{"formula": "NiAg2CuIr3", "sg": "Cm", "xc": "r²SCAN", "cell volume per atom [Å³ per atom]": 14.1}
{"formula": "CuV3", "sg": "Cmmm, #65", "xc": "PET-MAD-S 1.6 (machine-learned potential)", "cell volume per atom [Å³ per atom]": 12.8}
{"formula": "tin dioxide", "sg": "Fd-3m, #227", "xc": "HSE", "cell volume per atom [Å³ per atom]": 14.8, "expt.": "SnO2 (P42/mnm): volume 11.92 Å³/atom (diffraction)"}
{"formula": "In4KRb3Sb4H4", "sg": "R3m, #160", "xc": "GGA-PBEsol", "cell volume per atom [Å³ per atom]": 29.1}
{"formula": "W5V4Nb", "sg": "P4/mmm, #123", "xc": "SevenNet-0 (machine-learned potential)", "cell volume per atom [Å³ per atom]": 15.3}
{"formula": "CdHg3As8", "sg": "C222", "xc": "GGA-PBEsol", "cell volume per atom [Å³ per atom]": 25.1}
{"formula": "BaSrNi2O6", "sg": "P-6m2", "xc": "LDA+U", "cell volume per atom [Å³ per atom]": 12.0}
{"formula": "Ag2CdSiS2Se2", "sg": "Fmm2", "xc": "r²SCAN", "cell volume per atom [Å³ per atom]": 23.9}
{"formula": "Cs2P3", "sg": "Fmmm, #69", "xc": "PBEsol+D3(BJ)", "cell volume per atom [Å³ per atom]": 32.3, "expt.": "volume 35.29 Å³/atom (diffraction)"}
{"formula": "FeNb4Ta", "sg": "C2/m, #12", "xc": "PET-OMat-S (machine-learned potential)", "cell volume per atom [Å³ per atom]": 17.1}
{"formula": "GaVHf", "sg": "P4/nmm, #129", "xc": "r²SCAN", "cell volume per atom [Å³ per atom]": 16.7}
{"formula": "Cu3Pt6W2Mo", "sg": "Cmmm, #65", "xc": "EAM (force field)", "cell volume per atom [Å³ per atom]": 14.6}
{"formula": "InSb3S2Te4", "sg": "P1, #1", "xc": "rVV10", "cell volume per atom [Å³ per atom]": 31.5}
{"formula": "AlRu2Nb", "sg": "P4/mmm, #123", "xc": "GGA-PBEsol", "cell volume per atom [Å³ per atom]": 14.4, "expt.": "AlRu2Nb (Fm-3m): volume 14.43 Å³/atom (diffraction)"}
{"formula": "CuLi3Cl4", "sg": "R3m, #160", "xc": "HSE", "cell volume per atom [Å³ per atom]": 20.4}
{"formula": "Zn3Ni12Ge", "sg": "Im-3m, #229", "xc": "GGA-PBEsol", "cell volume per atom [Å³ per atom]": 10.9}
{"formula": "Nb4GeC2Sb", "sg": "P-6m2, #187", "xc": "PET-OMAD-S (machine-learned potential)", "cell volume per atom [Å³ per atom]": 14.8}
{"formula": "Pu4SeS3", "sg": "Pm-3m", "xc": "GGA-PBEsol", "cell volume per atom [Å³ per atom]": 21.7}
{"formula": "ZnRh2Ba", "sg": "R-3m, #166", "xc": "MACE-MPA-0 (machine-learned potential)", "cell volume per atom [Å³ per atom]": 24.0}
{"formula": "Sn3BiLa2O6Br3", "sg": "Cm, #8", "xc": "GGA-PBEsol", "cell volume per atom [Å³ per atom]": 19.1}
{"formula": "Cr4V5", "sg": "I4/mmm, #139", "xc": "GGA-PBEsol", "cell volume per atom [Å³ per atom]": 12.0}
{"formula": "SnAg2Pd3", "sg": "Cmmm, #65", "xc": "r2SCAN+SOC", "cell volume per atom [Å³ per atom]": 16.5}
{"formula": "AlCr4GeC2", "sg": "P-6m2, #187", "xc": "GGA-PBEsol", "cell volume per atom [Å³ per atom]": 10.8}
{"formula": "Cu2CdSiTe4", "sg": "Pmn21", "xc": "GGA-PBEsol", "cell volume per atom [Å³ per atom]": 27.4}